Simulation summary

According to r2SCAN, rhombohedral Y2RuZn3 in R-3m, No. 166 has a volume per atom of 18 Å³ per atom.

At the r2SCAN level, trigonal LaCuAs in P3, No. 143 (no spin) shows a crystallographic density Dx of 6.40 g cm⁻³, a cohesive energy per atom of 4.66 eV/atom and a total DOS at the Fermi energy of 0.245 per eV per atom.

According to PBE, monoclinic barium orthosilicate in P2_1/m, No. 11 has a crystallographic density Dx of 4.68 g cm⁻³, an energy above the lowest-energy combination of other phases of 48 meV atom⁻¹ and a cohesive energy per atom of 5.91 eV/atom. Experiment gives Ba2SiO4 (Pnma) a density of 5.4 g/cm³.

According to r2SCAN, monoclinic CaBiO2Br in P2_1/m, No. 11 has a volume per atom of 21 Å³ per atom.

According to PBEsol, AgBi3S5 in C2/m has a formation energy of -0.3 eV/atom. When it is measured, the formation enthalpy is -323.4 kJ/mol (298 K, EMF).

At the PBEsol level, tetragonal cesium pentafluoroaluminate in P4/mmm, No. 123 shows a formation energy of -3.3 eV/atom.

At the r2SCAN level, cubic VRuBe2 in Fm-3m, No. 225 shows a formation energy of -0.2 eV/atom.

At the r2SCAN level, cubic Fe7Sb in Im-3m, No. 229 shows a theoretical bandgap energy of 0.0 eV.

At the r2SCAN level, tetragonal Ba2HfO4 in I4/mmm, No. 139 shows a static εr of 29.

At the r2SCAN+rVV10 level, orthorhombic CsBeSbSe3 in Cmc2_1, No. 36 shows a formation energy of -0.8 eV/atom.

According to r2SCAN+rVV10, orthorhombic RbBi2CuTeSe3 in Cmcm, No. 63 has a magnetic moment per atom of 0.0 Bohr magnetons per atom.

According to r2SCAN+U fit to orders, Fe2GaO4 in Imma (transition: Néel) has a paramagnetic Curie temperature θp by total-energy mapping of magnetic orders of 77 K.

At the r2SCAN level, tetragonal LaFeCoSi2 in I-4m2, No. 119 shows a formation energy of -0.6 eV/atom.

At the r2SCAN+U level, monoclinic Li2NiO2F in C2/m, No. 12 shows a magnetic moment per atom of 0.0 Bohr magnetons per atom.

At the PBE level, monoclinic NaY2FeO6 in P2_1/c, No. 14 shows a theoretical minimum direct band gap of 1.11 eV.

According to r2SCAN+rVV10, monoclinic CsAg3S2 in C2/m, No. 12 has a magnetic moment per atom of 0.0 Bohr magnetons per atom.

At the r2SCAN level, cubic Nb2Ni21B6 in Fm-3m, No. 225 shows a crystallographic density Dx of 8.68 g cm⁻³, an energy above the lowest-energy combination of other phases of -2 meV atom⁻¹, a cohesive energy per atom of 5.40 eV/atom and a total DOS at the Fermi energy of 0.63 per eV per atom.

At the HSE06 level, tetragonal KBaGaTe5 in I4/mcm, No. 140 shows a theoretical minimum direct band gap of 1.08 eV.

According to r2SCAN, tetragonal CsRhAuAs in P4/nmm, No. 129 has a formation energy of -0.5 eV/atom.

According to r2SCAN+rVV10, orthorhombic Be2P3O6F7 in I2_12_12_1, No. 24 has a magnetic moment per atom of 0.0 Bohr magnetons per atom.

According to HSE06, tetragonal calcium sulfate in I4_1/amd, No. 141 has a volume per atom of 13 Å³ per atom. Experimentally, CaSO4 (Cmcm) has a volume of 12.73 Å³/atom (diffraction).

At the r2SCAN level, BaC6 in P63/mmc shows a theoretical bandgap energy of 0.0 eV. As measured, it has a band gap of 0 eV (a metal, no gap).

At the HSE06 level, orthorhombic Cs2NiSb2 in Imma, No. 74 shows a theoretical minimum direct band gap of 1.48 eV.

According to r2SCAN+rVV10, monoclinic Pb2PtI6 in P2_1/c, No. 14 has a volume per atom of 36 Å³ per atom.